| Formula | Space group | Case | measured | Functional | Remark | Result |
|---|---|---|---|---|---|---|
| HgPbF6 | No. 148 | - | - | AM05 | - | formation energy per atom -1.85 eV/atom |
| hcp Al | P63/mmc | - | Al (Fm-3m): volume 16.41 Å³/atom (diffraction) | vdW-DF-C09 | - | mean atomic volume 16.6 Å³/atom |
| Fr2AgCl5 | No. 123 | - | - | DFT-PBEsol | - | volumetric mass density 4.525 g/cm^3; ⟨dNN⟩ 2.730 angstrom; length of lattice vector a 7.189 angstrom; c-axis lattice parameter 5.192 angstrom; Ag-site bond length averaged over the 6 nearest neighbours 2.473 angstrom |
| NaLuTe2 | No. 166 | - | - | PET-OMAD-S+D3(BJ) (machine-learned potential) | - | Hill-averaged shear modulus GH 19.05 GPa; E_Hill 48.52 GPa; single-crystal elastic constant C11 65.64 GPa; single-crystal elastic constant C12 19.11 GPa; single-crystal elastic constant C13 23.98 GPa; single-crystal elastic constant C33 56.16 GPa |
| dibismuth triselenide | No. 11 | -3% (100) biaxial strain | unstrained Bi2Se3 (R-3m): electronic permittivity 29 (in the basal plane, 298 K, from oscillator fit, free-carrier term separated, infrared reflectance) | DFT-r2SCAN | - | lowest ω_opt(Γ) (< 0 if imaginary) 38.52 cm-1; mean clamped-ion dielectric constant 12.92; static refractive index n(0) averaged over directions 3.594 |
| ordered Mg0.5Zn0.5O | No. 160 | +2.4% (10-10) biaxial strain | Mg0.5Zn0.5O (alloy, P63mc): band gap 4.5 eV (film) | MS-B86bl | - | calculated direct gap Eg,dir 1.680 eV |
| KAlH2 | Cmcm | - | - | DFT-PBEsol | - | mean atomic volume 18.7 Å³/atom |
| BiSAt | No. 11 | - | - | r2SCAN+D3(BJ) | - | electron effective mass m* 0.25 m0 |
| Cd2Si2As3N | No. 5 | - | - | PET-OMat-S (machine-learned potential) | - | formation energy per atom -0.14 eV/atom |
| BaScGeF | No. 129 | +2% (110) biaxial strain | - | BEEF-vdW | - | calculated direct gap Eg,dir 0.656 eV |
| scheelite-type hafnium(IV) silicate | - | -2.4% (110) biaxial strain | unstrained HfSiO4 (I41/amd): highest zone-centre phonon 1018 cm⁻¹ (Raman spectroscopy) | DFT-r2SCAN | without LO-TO splitting | highest-frequency Γ mode without LO–TO splitting 944 cm-1 |
| ordered BaMnNiSb1.5As0.5 | No. 5 | - | - | SevenNet-l3i5 (machine-learned potential) | - | Debye temperature (elastic) 180.5 K |